Compound & Symmetry & Case & Theory & Remark & Calculated band gap Eg [eV] & experimental value \\
\hline
Rh8CuNi & #123 & at 16 GPa & PBEsol & - & 0.00 & - \\
wurtzite-stannite Cu2CdSiS4 & - & -0.75% biaxial strain in the (010) plane & PBEsol0 & - & 3.03 & unstrained Cu2CdSiS4 (orthorhombic, Pmn21): band gap = 2.45 eV \\
PbHg4S5 & #139 & on the lattice of PbCd4S5 & HSE06 & - & 0.00 & - \\
In2ZrCl6 & #164 & - & DD-RSH-CAM & - & 4.19 & - \\
Ba3CaHf2Se8 & #164 & - & GW (G0W0 from HSE06) & - & 3.28 & - \\
AlB2N2Sb & #44 & - & HSE06 & doubtful: it relaxed to a cell whose proportions differ from the given one's by over 8% & 0.00 & - \\
MoCrPt6 & #123 & +3% biaxial strain in the (100) plane, other dimensions held & BEEF-vdW & - & 0.00 & - \\
C12H4Br4O2 & P21/c & - & r²SCAN & - & 1.05 & - \\
cubic FeF3 & #221 & spins up-up-down-down & LDA (VWN) & - & 0.00 & - \\
Sn5SiN8 & R-3m & on the lattice of Sn5GeN8 & AK13 & - & 0.74 & - \\
RuGe & #12 & - & HSE06 & - & 0.00 & RuGe (B20 cubic, P213): band gap = 0.15 eV (ceramic, electrical resistivity) \\
C10H6Cl2N2S2 & #2 & at 1 GPa & r2SCAN+D3(BJ) & - & 2.46 & - \\
Ta2Ni2AlIn & #115 & on the lattice of Ta2Pt2AlIn & r²SCAN & - & 0.39 & - \\
In5GaP6 & #156 & - & GW (G0W0 from PBE) & - & 1.10 & - \\
La2Fe3ZnSb4 & #115 & - & PBEsol+DMFT & - & 0.00 & - \\
Ba3SrMg2Si4O14 & Cm & +2% uniaxial strain along [010] & HSE06 & - & 6.18 & - \\
Co2NiIr2Al5 & P-1 & P-1 order & HSEsol & - & 0.00 & - \\
Mg3Nb6O11 & #164 & -0.75% biaxial strain in the (0001) plane & MN12-SX & - & 1.28 & - \\
BaTiO3 & #38 & - & PBEsol & - & 2.08 & BaTiO3 (P4mm): band gap = 3.2 eV \\
ZnHf4In5 & #123 & - & HSE06 & - & 0.00 & - \\
In3Cu2Co2Sb3 & P3m1 & - & HSEsol & - & 0.00 & - \\
CH3N3O2Se & #2 & at 2 GPa & r2SCAN+D3(BJ) & - & 3.83 & - \\
BaPbAl4S8 & #89 & -1.5% biaxial strain in the (100) plane & HSE06 & - & 4.03 & - \\
Mg3Cu2Zn2P4 & #164 & -2.4% uniaxial strain along [11-20] & HSE06 & - & 0.00 & - \\
Sb3Cl14Br & #87 & - & HSE06 & - & 1.27 & - \\
CsICl6 & #148 & -4.5% biaxial strain in the (0001) plane & HSE06 & - & 3.32 & - \\
TaW3Se6Te2 & P-6m2 & - & r2SCAN+D3(BJ) & - & 0.00 & - \\
Ni3Si & #225 & - & SCAN+rVV10 & - & 0.00 & Ni3Si (Pm-3m): band gap = 0 eV (metallic, no gap) \\
LaOsAl4 & #51 & +2.4% biaxial strain in the (010) plane & BEEF-vdW & - & 0.00 & - \\
KInCl3 & R3 & - & r2SCAN0 & - & 4.26 & - \\
FeIrPtGa & F-43m & on the lattice of FeIrNiGa & PBEsol+DMFT & - & 0.00 & - \\
HgS & Pnma & - & r2SCAN+D3(BJ) & - & 1.73 & HgS (α (cinnabar, hexagonal), P3121): band gap = 2.0 eV \\